DFT results

MgSnAl$_{4}$O$_{8}$ (F$\bar{4}$3m, #216) by SevenNet-l3i5 (machine-learned potential) -> longitudinal sound velocity v$_{l}$ (polycrystalline) 7.063 km s⁻¹, isotropic aggregate V$_{S}$ 2.693 km s⁻¹, θ$_{D}$ from elastic constants 410.4 K
iridium monosilicide (P2$_{1}$3, #198) by MACE-MPA-0 (machine-learned potential) -> longitudinal sound velocity v$_{l}$ (polycrystalline) 5.639 km s⁻¹, isotropic aggregate V$_{S}$ 2.900 km s⁻¹, θ$_{D}$ from elastic constants 409.2 K
Nb (Im-3m) by CHGNet 0.3.0 (machine-learned potential) -> longitudinal sound velocity v$_{l}$ (polycrystalline) 4.161 km s⁻¹, isotropic aggregate V$_{S}$ 1.077 km s⁻¹, θ$_{D}$ from elastic constants 138.4 K [experiment: longitudinal speed of sound 5068 m/s (293 K), transverse speed of sound 2090 m/s, Debye temperature 275 K (bcc, calorimetric, approximate)]
antiperovskite Sr3PbO (Pm-3m) by WC (remark: doubtful) -> longitudinal sound velocity v$_{l}$ (polycrystalline) 3.959 km s⁻¹, isotropic aggregate V$_{S}$ 2.426 km s⁻¹, θ$_{D}$ from elastic constants 266.1 K
TiNbMo$_{2}$ (Fm$\bar{3}$m, #225) by MACE-MPA-0 (machine-learned potential) -> longitudinal sound velocity v$_{l}$ (polycrystalline) 5.259 km s⁻¹, isotropic aggregate V$_{S}$ 2.088 km s⁻¹, θ$_{D}$ from elastic constants 276.3 K
half-Heusler yttrium platinum antimonide by SevenNet-l3i5 (machine-learned potential) -> longitudinal sound velocity v$_{l}$ (polycrystalline) 4.019 km s⁻¹, isotropic aggregate V$_{S}$ 2.012 km s⁻¹, θ$_{D}$ from elastic constants 232.2 K [experiment: longitudinal speed of sound 4.409 km/s (polycrystal, 92.4% dense, ultrasonic pulse echo), transverse speed of sound 2.512 km/s (polycrystal, 92.4% dense, ultrasonic pulse echo), Debye temperature 283 K (polycrystal, 92.4% dense, from elastic constants, from ultrasonic pulse-echo speeds of sound)]
rock-salt indium nitride by PBE -> longitudinal sound velocity v$_{l}$ (polycrystalline) 5.909 km s⁻¹, isotropic aggregate V$_{S}$ 3.396 km s⁻¹, θ$_{D}$ from elastic constants 477.8 K [experiment: InN (P63mc): Debye temperature 660 K (298 K)]
Heusler Co2MnGa (Fm-3m) by PET-OMat-S (machine-learned potential) -> longitudinal sound velocity v$_{l}$ (polycrystalline) 6.156 km s⁻¹, isotropic aggregate V$_{S}$ 3.402 km s⁻¹, θ$_{D}$ from elastic constants 499.6 K [experiment: Debye temperature 360 K (L21 full Heusler, single crystal, calorimetric, specific heat)]
Cs$_2$AgScF$_6$ (Fm$\bar{3}$m), on the lattice of Cs2AgGaF6 by MACE-MPA-0 (machine-learned potential) -> longitudinal sound velocity v$_{l}$ (polycrystalline) 3.790 km s⁻¹, isotropic aggregate V$_{S}$ 1.763 km s⁻¹, θ$_{D}$ from elastic constants 224.8 K
CdS (F-43m), on the lattice of CdSe by PET-OMat-S+D3(BJ) (machine-learned potential) -> longitudinal sound velocity v$_{l}$ (polycrystalline) 3.598 km s⁻¹, isotropic aggregate V$_{S}$ 2.070 km s⁻¹, θ$_{D}$ from elastic constants 223.6 K [experiment: unstrained CdS (wurtzite, P63mc): longitudinal speed of sound 4.24 km/s, transverse speed of sound 1.84 km/s, Debye temperature 219.32 K (from elastic constants)]
B2 ZrCu by PET-OMat-S (machine-learned potential) -> longitudinal sound velocity v$_{l}$ (polycrystalline) 4.444 km s⁻¹, isotropic aggregate V$_{S}$ 1.791 km s⁻¹, θ$_{D}$ from elastic constants 233.0 K [experiment: ZrCu (amorphous): transverse speed of sound 1.98 km/s (ultrasonic velocity), Debye temperature 231 K]
Ga2AlAs3 (I-4m2) by LDA -> longitudinal sound velocity v$_{l}$ (polycrystalline) 5.239 km s⁻¹, isotropic aggregate V$_{S}$ 3.035 km s⁻¹, θ$_{D}$ from elastic constants 356.6 K
rock-salt lead selenide (Fm$\bar{3}$m, #225) by SevenNet-0 (machine-learned potential) -> longitudinal sound velocity v$_{l}$ (polycrystalline) 2.896 km s⁻¹, isotropic aggregate V$_{S}$ 1.537 km s⁻¹, θ$_{D}$ from elastic constants 164.3 K [experiment: longitudinal speed of sound 3200 m/s (300 K, ultrasonic pulse-echo), transverse speed of sound 1750 m/s (300 K, ultrasonic pulse-echo), Debye temperature 156 K (0 K)]
Au (Cmcm) by PBE -> longitudinal sound velocity v$_{l}$ (polycrystalline) 3.019 km s⁻¹, isotropic aggregate V$_{S}$ 1.096 km s⁻¹, θ$_{D}$ from elastic constants 141.4 K [experiment: Au (Fm-3m): longitudinal speed of sound 3.39 km/s; Au (fcc, Fm-3m): Debye temperature 165 K; Au (phase not stated): transverse speed of sound 1.2 km/s (293 K, isotropic solid)]
CdTe2 (Pa-3) by MACE-MPA-0+D3(BJ) (machine-learned potential) -> longitudinal sound velocity v$_{l}$ (polycrystalline) 3.009 km s⁻¹, isotropic aggregate V$_{S}$ 1.448 km s⁻¹, θ$_{D}$ from elastic constants 155.4 K
CuS (F-43m) by PET-MAD-S 1.6 (machine-learned potential) -> longitudinal sound velocity v$_{l}$ (polycrystalline) 5.194 km s⁻¹, isotropic aggregate V$_{S}$ 2.233 km s⁻¹, θ$_{D}$ from elastic constants 290.8 K
Au2Na (Fd-3m), on the lattice of Au2Bi by PET-MAD-S 1.6 (machine-learned potential) -> longitudinal sound velocity v$_{l}$ (polycrystalline) 2.787 km s⁻¹, isotropic aggregate V$_{S}$ 1.370 km s⁻¹, θ$_{D}$ from elastic constants 164.4 K
K$_{4}$SnS$_{4}$ (P$\bar{4}$3m, #215) by PET-MAD-S 1.6 (machine-learned potential) -> longitudinal sound velocity v$_{l}$ (polycrystalline) 3.769 km s⁻¹, isotropic aggregate V$_{S}$ 2.140 km s⁻¹, θ$_{D}$ from elastic constants 227.0 K
fcc vanadium dihydride by MACE-MPA-0 (machine-learned potential) -> longitudinal sound velocity v$_{l}$ (polycrystalline) 7.956 km s⁻¹, isotropic aggregate V$_{S}$ 3.990 km s⁻¹, θ$_{D}$ from elastic constants 724.2 K
magnesium stannide (Fm$\bar{3}$m, #225), fixed Mg$_{2}$Ge cell by PBE -> longitudinal sound velocity v$_{l}$ (polycrystalline) 5.521 km s⁻¹, isotropic aggregate V$_{S}$ 2.843 km s⁻¹, θ$_{D}$ from elastic constants 337.8 K
tin monosulfide (Fm$\bar{3}$m, #225), fixed SnSe cell by PBE -> longitudinal sound velocity v$_{l}$ (polycrystalline) 3.869 km s⁻¹, isotropic aggregate V$_{S}$ 2.373 km s⁻¹, θ$_{D}$ from elastic constants 256.2 K [experiment: unstrained SnS (Pnma): longitudinal speed of sound 3715 m/s (ultrasonic pulse echo), transverse speed of sound 1701 m/s (ultrasonic pulse echo); unstrained SnS (orthorhombic, Pnma): Debye temperature 270 K (80 K)]
Sr$_{2}$TiPbO$_{6}$ (Fm$\bar{3}$m, #225) by MACE-MPA-0+D3(BJ) (machine-learned potential) -> longitudinal sound velocity v$_{l}$ (polycrystalline) 6.114 km s⁻¹, isotropic aggregate V$_{S}$ 3.361 km s⁻¹, θ$_{D}$ from elastic constants 467.1 K
half-Heusler yttrium palladium bismuthide (F$\bar{4}$3m, #216) by MACE-MPA-0 (machine-learned potential) -> longitudinal sound velocity v$_{l}$ (polycrystalline) 3.637 km s⁻¹, isotropic aggregate V$_{S}$ 1.874 km s⁻¹, θ$_{D}$ from elastic constants 212.4 K
skutterudite-type NiSb$_{3}$ by SevenNet-0 (machine-learned potential) -> longitudinal sound velocity v$_{l}$ (polycrystalline) 3.675 km s⁻¹, isotropic aggregate V$_{S}$ 1.481 km s⁻¹, θ$_{D}$ from elastic constants 171.8 K
PtAu (P-6m2) by PBEsol -> longitudinal sound velocity v$_{l}$ (polycrystalline) 3.908 km s⁻¹, isotropic aggregate V$_{S}$ 1.704 km s⁻¹, θ$_{D}$ from elastic constants 227.0 K
CdTe (Fm-3m), on the lattice of MnTe by PET-OMat-S (machine-learned potential) -> longitudinal sound velocity v$_{l}$ (polycrystalline) 4.274 km s⁻¹, isotropic aggregate V$_{S}$ 1.898 km s⁻¹, θ$_{D}$ from elastic constants 221.4 K [experiment: unstrained CdTe (zincblende, F-43m): longitudinal speed of sound 3.4 km/s (300 K), transverse speed of sound 1.7 km/s (300 K), Debye temperature 160 K (calorimetric, low-temperature limit)]
rock-salt lanthanum nitride by SevenNet-l3i5 (machine-learned potential) -> longitudinal sound velocity v$_{l}$ (polycrystalline) 5.264 km s⁻¹, isotropic aggregate V$_{S}$ 2.604 km s⁻¹, θ$_{D}$ from elastic constants 327.9 K [experiment: Debye temperature 300 K (B1, calorimetric, computed per mole of metal atoms, not per mole of all atoms, low-temperature specific heat)]
beta-germanium telluride by r²SCAN -> longitudinal sound velocity v$_{l}$ (polycrystalline) 4.267 km s⁻¹, isotropic aggregate V$_{S}$ 2.707 km s⁻¹, θ$_{D}$ from elastic constants 297.8 K [experiment: GeTe (R3m): longitudinal speed of sound 3.3 km/s (polycrystal, resonant ultrasound spectroscopy), transverse speed of sound 1.8 km/s (polycrystal, resonant ultrasound spectroscopy); GeTe (rhombohedral, R3m): Debye temperature 215.3 K (ceramic, 300 K, from elastic constants, derived from ultrasonic sound velocities)]
Gd3AlGe (Pm-3m) by PET-OMat-S (machine-learned potential) -> longitudinal sound velocity v$_{l}$ (polycrystalline) 4.636 km s⁻¹, isotropic aggregate V$_{S}$ 3.022 km s⁻¹, θ$_{D}$ from elastic constants 311.4 K
rock-salt titanium nitride by CHGNet 0.3.0 (machine-learned potential) -> longitudinal sound velocity v$_{l}$ (polycrystalline) 8.080 km s⁻¹, isotropic aggregate V$_{S}$ 3.706 km s⁻¹, θ$_{D}$ from elastic constants 585.5 K [experiment: longitudinal speed of sound 9.4 km/s (Brillouin scattering), transverse speed of sound 5.72 km/s (Brillouin scattering), Debye temperature 636 K (B1, calorimetric, computed per mole of metal atoms only, low-temperature specific heat)]
B2 YZn (Pm$\bar{3}$m, #221) by PET-OMAD-S (machine-learned potential) -> longitudinal sound velocity v$_{l}$ (polycrystalline) 4.122 km s⁻¹, isotropic aggregate V$_{S}$ 2.272 km s⁻¹, θ$_{D}$ from elastic constants 269.8 K [experiment: Debye temperature 307 K (from the elastic constants, on a single crystal)]
CsCl-type SiCo (Pm$\bar{3}$m, #221) by r²SCAN (remark: doubtful: the cell is unstable against strain in DFT) -> longitudinal sound velocity v$_{l}$ (polycrystalline) 6.976 km s⁻¹, isotropic aggregate V$_{S}$ 3.563 km s⁻¹, θ$_{D}$ from elastic constants 541.9 K [experiment: SiCo (phase not stated): Debye temperature 625 K (from elastic constants, calculated from measured elastic constants)]